Simulation summary

Crystal; Symmetry; Case; Method; Volume [Å³/atom]; observed
orthorhombic Rb2Nb40Sb11Te4I2; Imm2, No. 44; -; GGA-PBEsol; 21.3; -
monoclinic Sr3Fe2MoO9; C2/m, No. 12; -; r2SCAN+U; 12.2; -
NdCu4P2; R-3m; -; r²SCAN; 14.8; NdCu4P2 (Pnnm): volume = 15.01 Å³/atom (diffraction)
Ce8BiTh3O24; P-3m1; -; r²SCAN; 13.8; -
hexagonal Ti3Ta2Ir3O; P6_3/mcm, No. 193; -; GGA-PBEsol; 14.6; -
monoclinic ZnMo2O4; C2/c, No. 15; -; r²SCAN; 11.2; -
hexagonal Bi2Si3O9; P6_3/m, No. 176; -; r²SCAN; 13.8; -
ScHfAl; Cmmm; no spin; r²SCAN; 20.5; -